[LDA] TiNbRu₂ intermetallic in P4/mmm: average DOS within approximately ±0.2 eV of the Fermi level = 0.809 states/eV per atom, Fermi velocity averaged over the Fermi surface = 3.360 10⁵ m/s
[GGA-PBEsol] Cu2ScGaO4 in P-3m1: Hill shear modulus = 50.18 GPa, aggregate Young's modulus Y (VRH) = 135.8 GPa, single-crystal elastic constant C11 = 215.7 GPa, single-crystal elastic constant C12 = 80.64 GPa, single-crystal elastic constant C13 = 109.0 GPa
[r²SCAN] SiGe5N8 in Pm, +1.5% biaxial strain in the (001) plane, other dimensions held: E(ε) − E(0) = 7.524 meV atom⁻¹, mean biaxial stress (tension positive) = 6.913 GPa
[revPBE] Pb₃WS₆ (lead tungsten sulfide) in Fm3̄m: calculated bandgap = 0.00 eV
[r²SCAN] wurtzite InN in P6₃mc: single-crystal elastic constant C44 = 50.94 GPa, Poisson's ratio νH in the Hill approximation = 0.320, Vickers hardness (empirical model) = 8.587 GPa, vL (polycrystal) = 5.604 km/s, transverse acoustic velocity vT in polycrystalline form = 2.884 km/s, θD from elastic constants = 384.4 K; vs experiment: nanoindentation hardness = 8.8 GPa (295 K, nanoindentation on the basal faces), Debye temperature = 660 K (calorimetric, fit over narrow temperature range, heat capacity Debye fit); InN (P63mc): C44 = 55 GPa (film, grazing-incidence inelastic x-ray scattering)
[GGA-PBE] TiSiO₄ in P3̄m1, pressure: 6 GPa: electron effective mass m* = 1.25 mₑ
[HSE03] CaH₄CdO₄, nanosheet: conduction band minimum below the vacuum level = 1.52 eV
[PET-OMAD-S (machine-learned potential)] GaB₅N₃As₃ in Cm: min. optical phonon freq. at Γ (imag. as negative) = 145.7 cm^-1
[r²SCAN] Co₂PtGe (cobalt platinum germanide) in Fm3̄m: average DOS within approximately ±0.2 eV of the Fermi level = 0.892 states/eV per atom, Fermi velocity averaged over the Fermi surface = 3.355 10⁵ m/s, spin polarization near the Fermi level = -56.97 %, maximum local spin moment = 1.636 μ_B
[GGA-PBEsol] CrNiSe₂ (chromium nickel selenide) in P3̄m1, uniaxial [11̄00] strain of +1.6%, laterally clamped: mean nearest-neighbor separation = 2.495 angstrom, min. Se–1NN distance = 2.485 angstrom, longest center-to-vertex distance in the Se coordination polyhedron = 2.538 angstrom
[SevenNet-l3i5 (machine-learned potential)] tetragonal BaTiO₃, uniaxial [001] strain of +1.6%, laterally clamped: E(ε) − E(0) = 0.970 meV atom⁻¹, uniaxial stress (tension positive) = 1.390 GPa
[PET-OMat-S (machine-learned potential)] GeSi3 in Fmm2: Hill shear modulus = 36.73 GPa, aggregate Young's modulus Y (VRH) = 94.50 GPa